Simulation summary

| Formula | Space group | System | Method | Atomic volume [A^3/atom] | measured |
|---|---|---|---|---|---|
| gallium nitride (GaN) | - | (112̄0) plane strained biaxially by +3% | PET-MAD-S 1.6 (machine-learned potential) | 12 | unstrained GaN (P63mc): volume = 11.52 Å³/atom (diffraction) |
| VZn3 | Pm-3m | - | r2SCAN | 14 | volume = 14.24 Å³/atom (diffraction) |